Calculated properties

r2SCAN+D4 run on HfO₄Te (P2₁/c) finished: formation energy per atom = -2.5 eV per atom
r2SCAN+D4 run on ThPBr (R-3m) finished: ρ = 6.10 g/cc, formation energy with respect to competing phases = 169 meV/atom
r2SCAN run on RbAlSe₂O₆ (R-3m) finished: ρ = 4.00 g/cc, formation energy with respect to competing phases = 17 meV/atom, cohesive energy per atom = 4.33 eV per atom
r2SCAN+rVV10 run on GdSeCl (Pmmn) finished: magnetic moment = 0.0 Bohr magnetons per atom
r2SCAN run on θ-TaN finished: average volume per atom = 11 A^3/atom [experiment: volume 10.78 Å³/atom (diffraction)]
PBE run on WSi (P4/nmm) finished: magnetic moment = 0.0 Bohr magnetons per atom
r2SCAN run on NaTlF4 (P4/mmm) finished: average volume per atom = 13 A^3/atom
r2SCAN run on Zn₅Pt₁₁ (P2/m) finished: formation energy per atom = -0.4 eV per atom
r2SCAN+rVV10 run on SnPbO₂ (Pmma) finished: ρ = 7.89 g/cc, formation energy with respect to competing phases = 98 meV/atom, cohesive energy per atom = 4.40 eV per atom
VASP (PBEsol with hybrid band edges) run on GaSe grown in a hydrogen ambient (10^−2 bar, 850 °C, anion share 1) with P at a doping level of 10^20.5 cm⁻³ and given a post-growth anneal at 500 °C finished: log10 of the free hole concentration p in cm⁻³ = 18.78, base-10 logarithm of the compensating charge per cubic centimeter = 18.96, supersaturation of the dopant = 0.755 eV
r2SCAN run on CuF (P3₁21) finished: ρ = 5.64 g/cc, cohesive energy per atom = 3.52 eV per atom
r2SCAN run on rhombohedral GaLaO₃, spin-restricted finished: formation energy per atom = -3.0 eV per atom